First-principles data

We ran BEEF-vdW on In7P6Sb (No. 8) (remark: doubtful: it includes the strain energy of another functional's geometry) and found that its heat of formation is -0.17 eV atom⁻¹.
We ran hybrid DFT (HSE06) on Zn6AgSc (No. 123) (remark: doubtful: it includes the strain energy of another functional's geometry) and found that its heat of formation is -0.15 eV atom⁻¹.
We ran DFT (r2SCAN) on AgGe2P3 (Cc) and found that its heat of formation is -0.01 eV atom⁻¹.
When MnSnF6 (P-1) is calculated with DFT (r2SCAN), the heat of formation is -2.82 eV atom⁻¹.
We ran DFT (r2SCAN) on CaRuC (P4/nmm) and found that its heat of formation is 0.01 eV atom⁻¹.
We ran hybrid DFT (HSE06) on Rh5PdTi2 (No. 139) (remark: doubtful: it includes the strain energy of another functional's geometry) and found that its heat of formation is -0.76 eV atom⁻¹.
We ran PBEsol+D3 on GeSSe (No. 46) and found that its heat of formation is -0.26 eV atom⁻¹.
When AgMo (No. 166) is calculated with RPA@r2SCAN, the heat of formation is 0.50 eV atom⁻¹.
We ran DFT-LDA on ScLiK2Br6 (No. 127) and found that its heat of formation is -1.96 eV atom⁻¹.
We ran DFT-LDA on Ti2HfSi3 (No. 5) (remark: doubtful: it includes the strain energy of another functional's geometry) and found that its heat of formation is -0.84 eV atom⁻¹.
We ran BLYP on PdBaPO6 (No. 149) and found that its heat of formation is -1.64 eV atom⁻¹.
We ran DFT (r2SCAN) on stannite-type ZnCu2GeSe4 and found that its heat of formation is -0.44 eV atom⁻¹.
We ran DFT (r2SCAN) on Ir3FeNb4 (No. 139) and found that its heat of formation is -0.33 eV atom⁻¹.
When IrRbS2 (No. 164) is calculated with DFT (r2SCAN), the heat of formation is -0.84 eV atom⁻¹.
We ran DFT (PBEsol) on Zn4Pd4ScYSr2 (No. 12) and found that its heat of formation is -0.60 eV atom⁻¹.
When wurtzite CdS (P63mc) is calculated with RPA@r2SCAN (remark: doubtful: it includes the strain energy of another functional's geometry), the heat of formation is -0.86 eV atom⁻¹. In experiments on it, the formation enthalpy is -161.9 kJ/mol (greenockite, 298.15 K).
When VAu5Ag2 (I4/mmm) is calculated with DFT (PBEsol), the heat of formation is -0.01 eV atom⁻¹.
When TlSe-type GaInSe2 (No. 140) (I4/mcm starting geometry) is calculated with DFT (r2SCAN), the heat of formation is -0.59 eV atom⁻¹.
When U3O8 (No. 65) (Cmmm starting structure) is calculated with MACE-MPA-0 (machine-learned potential), the heat of formation is -3.39 eV atom⁻¹. In the lab, U3O8 (alpha) shows a formation enthalpy of -3574.8 kJ/mol (298 K).
We ran hybrid DFT (HSE06) on FeLi4N2 (No. 71) (remark: doubtful: it includes the strain energy of another functional's geometry) and found that its heat of formation is -0.25 eV atom⁻¹.
We ran DFT-LDA on Al3BP3Sb (No. 38) (remark: doubtful: it includes the strain energy of another functional's geometry) and found that its heat of formation is -0.30 eV atom⁻¹.
When Hg6MgSe5Te2 (No. 160) is calculated with SCAN+rVV10 (remark: doubtful: it includes the strain energy of another functional's geometry), the heat of formation is -0.28 eV atom⁻¹.
We ran hybrid DFT (HSE06) on Li2HgBr4 (Ama2) and found that its heat of formation is -1.24 eV atom⁻¹.
When SiGeO4 (No. 4) is calculated with GAM (remark: doubtful: it includes the strain energy of another functional's geometry), the heat of formation is -2.09 eV atom⁻¹.
When Al3S4 (No. 215) is calculated with r2SCAN+D4, the heat of formation is -1.06 eV atom⁻¹.
When AuNi2Te6 (No. 162) is calculated with PET-OMat-S (machine-learned potential), the heat of formation is -0.17 eV atom⁻¹.
When NbRb2O3F (No. 107) is calculated with DFT-LDA, the heat of formation is -2.99 eV atom⁻¹.
We ran DFT (PBEsol) on V5C3P2 (No. 166) and found that its heat of formation is -0.73 eV atom⁻¹.
When wurtzite InSb (P63mc) is calculated with RPA@r2SCAN, the heat of formation is -0.16 eV atom⁻¹. Measurements on InSb (cubic, F-43m) find a formation enthalpy of -30.5 kJ/mol, or -0.158 eV/atom (298 K).
When Fe3Ti3CN5 (No. 156) is calculated with DFT (PBEsol), the heat of formation is -0.83 eV atom⁻¹.
We ran DFT (r2SCAN) on Al5Ga2P4As3 (No. 160) and found that its heat of formation is -0.64 eV atom⁻¹.
We ran DFT (PBEsol) on HfSiO4 (No. 216) and found that its heat of formation is -3.05 eV atom⁻¹. In the lab, HfSiO4 (I41/amd) shows a formation enthalpy of -2050 kJ/mol, or -3.542 eV/atom (powder, 298 K, drop solution calorimetry).